Task: estimate the HSE result for V substituting for Al in Al2O3 in Pbcn (6.25% V).
Answer: computed width of the largest electronic gap close to EF 3.420 eV, computed energy separation between the highest filled and lowest empty states 3.420 eV and net spin magnetic moment per cell 2 μB
In the lab, undoped Al2O3 (phase not stated) shows a band gap of 8.8 eV (approximate).

Task: estimate the r²SCAN+D3(BJ) result for a sheet of TaSiTe in P4/nmm (1 layer).
Answer: DOS within ~0.2 eV of EF 0.403 states/eV per atom

Q: What does MS2 give for substitutional iridium on the palladium site (IrPd) (6-fold site) in Pd2TlSe3 in P-3m1 (1/12 substitution) (remark: doubtful: it includes the strain energy of another functional's geometry)?
A: The energy of substitution is 0.65 eV.

Q: What does MACE-MPA-0 (machine-learned potential) give for tistarite (Ti2O3)?
A: The average volume per atom is 10.6 Å^3/atom.
Experiment gives it a volume of 10.44 Å³/atom (diffraction).